Computed values

Q: What does r²SCAN give for Eu2RuH6 [Fm-3m, No. 225]?
A: The magnetization M is 1.56 μB/atom.

Q: What does r²SCAN give for Fe3TiO6 [R3, No. 146]?
A: The magnetization M is 0.40 μB/atom.

Q: What does r²SCAN give for LiCu3Be2 [C2221, No. 20] (NM calculation)?
A: The bulk modulus B_0 is 108 GPa.

Q: What does r²SCAN give for Rb2TaIBr6 [Fd-3m, No. 227]?
A: The formation energy from the elements is -1.33 eV atom⁻¹.

Task: estimate the r²SCAN result for Nb3CN2 [P63/mcm].
Answer: density 8.16 g/cc, signed distance to the hull of all other phases (positive above) 34 meV/atom, E_coh 7.15 eV atom⁻¹ and DOS at E_F 0.35 per eV per atom

Q: What does HSE06 give for ScZrCl6 [Pmma, No. 51]?
A: The calculated electronic band gap is 0.00 eV.

Q: What does r²SCAN+rVV10 give for InAlN2 [Pmc21, No. 26]?
A: The V/N is 12.7 Å³/atom.

Q: What does r²SCAN+rVV10 give for Rb5I4Br [P-6m2, No. 187]?
A: The magnetization M is 0.00 μB/atom.

Q: What does r²SCAN give for LiMnAs [P4/nmm]?
A: The largest atomic magnetic moment is 3.80 μ_B, the saturation magnetic polarisation J_s is 0.00 T and the E(lowest non-FM order) − E(FM) is -489.7 meV per magnetic atom.
In experiments on LiMnAs (P4/nmm), the ordered moment is 3.72 μB (tetragonal, antiferromagnetic, for Mn, 1.6 K, neutron powder diffraction).

Q: What does r²SCAN+U+rVV10 give for thallium manganese chloride [Imma, No. 74]?
A: The maximal altermagnetic spin-splitting energy is 0.16 eV, the average altermagnetic spin splitting is 0.024 eV and the energy by which the lowest altermagnetic ordering is favored over its best non-AM competitor is 10.8 meV per magnetic atom.

Task: estimate the GGA-PBE result for Nd2RuAl3 [R-3m, No. 166] (remark: 4f moments left out).
Answer: magnetization M 0.00 μB/atom

Task: estimate the r²SCAN linear response result for Pb2VTcO6 [P4/nbm].
Answer: paramagnetic Curie temperature θ_p from linear-response theory -755 K and Néel temperature in the mean-field approximation (linear response) 1011 K

Task: estimate the r²SCAN+rVV10 result for Ba2BeBiN [P42/m].
Answer: formation energy from the elements -0.87 eV atom⁻¹

Task: estimate the diffusion Monte Carlo on cohesion (with LDA's fixed nodes) result for Y(NH2)Te [Pnma, No. 62].
Answer: cohesive energy E_coh from diffusion quantum Monte Carlo 4.34 eV atom⁻¹

Q: What does r²SCAN give for SrB2C4 [Amm2]?
A: The calculated electronic band gap is 0.06 eV.

Q: What does HSE06 give for KSnSbI6 [P312, No. 149]?
A: The calculated electronic band gap is 2.57 eV.